Calculated properties

PBE predicts that tetragonal ordered Hf0.5Ti0.5O2 (I-4m2, No. 119) (remark: doubtful: it includes the strain energy of another functional's geometry) has an E_form of -3.21 eV/atom. When HfTiO4 (orthorhombic alpha-PbO2 type, disordered, Pbcn) is measured, the formation enthalpy is -2034 kJ/mol (powder, 298 K, oxide-melt solution calorimetry with tabulated oxide enthalpies).
r²SCAN gives the (10-10) surface of hexagonal titanium(II) sulfide (TiS) (P63/mmc, No. 194) (8.3 Å thick) a work function Φ of 3.88 eV.
RPBE predicts that L11 NiCu (R-3m) has a net magnetization of 0.07 μB per atom.
MACE-MPA-0 (machine-learned potential) predicts that rhombohedral ordered Cs0.5Rb0.5H (R-3m, No. 166) has an elastic constant C44 of 10.58 GPa.
LDA gives antimony incorporated on the titanium sublattice (Sb_Ti) in pyrophanite (manganese(II) titanate) (R-3, No. 148) (substituted fraction x = 1/8) (remark: doubtful: it includes the strain energy of another functional's geometry) a substitution energy of 7.33 eV.
PBE predicts that a two-dimensional (2D) nanosheet of orthorhombic ordered W0.5Mo0.5S2 (Pmmn, No. 59) (layer number N = 1) has an E_vac − E_CBM of 3.98 eV.
PBEsol gives the (11-20) surface of rhombohedral NiPt intermetallic (R-3m, No. 166) (6.7 Å thick) a work function Φ of 4.89 eV.
PBE predicts that a neutral single vacancy (V_Ge) (site 2 of 2) in 4H-germanium (P63/mmc, No. 194) (supercell of 32 atoms) has a mean outward displacement of first-shell atoms from the defect site of -0.147 Å and a largest displacement magnitude among host-lattice atoms of 0.403 Å.
r²SCAN predicts that the (11-20) surface of hexagonal zirconium tungsten carbide (ZrWC2) (P-6m2, No. 187) (4.6 Å thick) has a density of states within about 0.2 eV of the Fermi energy of 0.715 states/eV per atom.
PBEsol predicts that a two-dimensional (2D) nanosheet of tin molybdenum sulfide (SnMoS4) has a work function Φ of 5.95 eV.
SevenNet-0 (machine-learned potential) predicts that the (0001) surface of hcp Cd (P63/mmc) (7.9 Å film) has a specific surface energy of 0.30 J/m^2. As measured, Cd (phase not stated) has a mean surface energy of 0.67 J/m² (573 K).
r²SCAN predicts that a two-dimensional (2D) nanosheet of monoclinic ordered Zr0.5Ti0.5NCl (P2/m, No. 10) (2-layer-thick film) has an E_vac − E_CBM of 5.55 eV.